First-principles data

Crystal  Space group  System  Theory  Remark  Result  experiment
orthorhombic CuGeO3  Pmma  +1% biaxial strain in the (001) plane, other dimensions held  rVV10  not the ground state  largest local spin magnetic moment μ_spin 0.645 Bohr magnetons; ΔE vs. the undeformed cell 1.531 meV atom⁻¹; direction-averaged in-plane stress σip (positive for tension) 1.947 GPa  -
CuC2N2Se2  P-1, #2  at the lattice parameters of CuC2N2S2  r2SCAN+D3(BJ)  -  largest local spin magnetic moment μ_spin 0.498 Bohr magnetons  -
lutetium iron oxide (LuFeO3)  R-3c, #167  -  HSE12s  -  largest local spin magnetic moment μ_spin 4.291 Bohr magnetons  LuFeO3 (P63cm): ordered moment = 2.84 μB (for Fe, 6 K, neutron diffraction)
CaCrBr5Cl  P1, #1  -  r2SCANh  -  largest local spin magnetic moment μ_spin 2.857 Bohr magnetons  -
lanthanum cobalt nickel oxide (La2CoNiO6)  R-3, #148  -  HSEsol  -  largest local spin magnetic moment μ_spin 1.628 Bohr magnetons  -
Sr2CoZnO2Se2  P3m1  -1% uniaxial strain along [11-20]  LDA+U  not the ground state  largest local spin magnetic moment μ_spin 2.456 Bohr magnetons  -
potassium gadolinium telluride (KGdTe2)  R-3m, #166  +0.8% [0001] uniaxial strain  r2SCAN0  -  largest local spin magnetic moment μ_spin 6.855 Bohr magnetons  -
Ba2LaRuO6  R-3  +2% uniaxial strain along [11-20], other dimensions held  DFT (PBEsol)  not the ground state  largest local spin magnetic moment μ_spin 1.671 Bohr magnetons; ΔE vs. the undeformed cell 3.585 meV atom⁻¹; axial stress under uniaxial loading (tensile positive) 3.756 GPa  unstrained Ba2LaRuO6 (P-1): ordered moment = 1.96 μB (powder, for Ru, neutron diffraction)
europium iron hydride (Eu2FeH6)  Fm-3m, #225  (001)-plane biaxial strain: +1%  r2SCAN meta-GGA  -  largest local spin magnetic moment μ_spin 6.804 Bohr magnetons; ΔE vs. the undeformed cell 0.878 meV atom⁻¹; direction-averaged in-plane stress σip (positive for tension) 1.301 GPa  -
nickel gallium oxide (NiGaO3)  P6_3/mmc, #194  (11-20)-plane biaxial strain: -0.5%  HSEsol  -  largest local spin magnetic moment μ_spin 0.946 Bohr magnetons; ΔE vs. the undeformed cell -36.18 meV atom⁻¹; direction-averaged in-plane stress σip (positive for tension) 3.718 GPa  -
CrF3 (chromium(III) fluoride)  R-3c, #167  -  r2SCAN meta-GGA  -  largest local spin magnetic moment μ_spin 2.565 Bohr magnetons  ordered moment = 3 μB (rhombohedral VF3 type, for Cr, neutron diffraction)
Mn3ZnS2Te2  Pm, #6  strained +3.6% in shear between [001] and [010]  HLE16  -  largest local spin magnetic moment μ_spin 4.574 Bohr magnetons  -
CrTiSi3C5  P3m1, #156  -  optB88-vdW  -  largest local spin magnetic moment μ_spin 1.995 Bohr magnetons  -
Mn2CoAl  F-43m  -1% uniaxial strain along [001]  mBJ  -  largest local spin magnetic moment μ_spin 3.318 Bohr magnetons  -
MoCl3 (molybdenum trichloride)  R-3c, #167  -  LDA+U+SOC  -  largest local spin magnetic moment μ_spin 1.934 Bohr magnetons; largest single-atom μ_orb (magnitude) 0.057 Bohr magnetons  -
FeCuC5N6O  I4mm  -  r2SCAN+rVV10  -  largest local spin magnetic moment μ_spin 0.731 Bohr magnetons  -
strontium molybdenum fluoride (SrMoF6)  P312, #149  -  BEEF-vdW  -  largest local spin magnetic moment μ_spin 1.716 Bohr magnetons  -
CoTe (cobalt(II) telluride)  P6_3/mmc, #194  at the lattice parameters of CrTe  HSE06 hybrid DFT  -  largest local spin magnetic moment μ_spin 2.689 Bohr magnetons  -
tantalum vanadium molybdenum oxide (TaV2MoO6)  R3, #146  at a pressure of 2.5 GPa  r2SCAN meta-GGA  doubtful  largest local spin magnetic moment μ_spin 2.083 Bohr magnetons  -
palladium ruthenium fluoride (PdRuF6)  R-3, #148  (0001)-plane biaxial strain: -1%  DFT (PBEsol)  doubtful: a reported test of magnetic order or of stability may not show what is said of it  largest local spin magnetic moment μ_spin 1.038 Bohr magnetons  -
Hf2TaVS4Se4  C2/m, #12  -  HSE06+D3(BJ)  -  largest local spin magnetic moment μ_spin 1.837 Bohr magnetons  -
cesium sodium chromium chloride (CsNaCrCl6)  P312, #149  at the lattice parameters of CsNaMoCl6  HSE12s  -  largest local spin magnetic moment μ_spin 2.965 Bohr magnetons  -
Rb2V2Br3Cl3  Pm, #6  -  HSE06 hybrid DFT  not the ground state  largest local spin magnetic moment μ_spin 2.504 Bohr magnetons  -
Mg2Sc2MoWO8  C2/m, #12  -  HSE06 hybrid DFT  not the ground state; doubtful: a reported test of magnetic order or of stability may not show what is said of it  largest local spin magnetic moment μ_spin 1.719 Bohr magnetons  -